PBEsol+SOC predicts that OsN2 in Pnnm has a density of states within about 0.2 eV of the Fermi energy of 0.272 states/eV per atom.
r²SCAN predicts that silicon carbide (SiC) in No. 44 (at 10 GPa) (remark: without LO-TO splitting) has a highest Γ-point phonon frequency of 948 cm-1. Measurements on SiC (3C (zinc blende), F-43m) at ambient pressure find a highest zone-centre phonon of 797.5 cm⁻¹ (292 K, FTIR reflectance).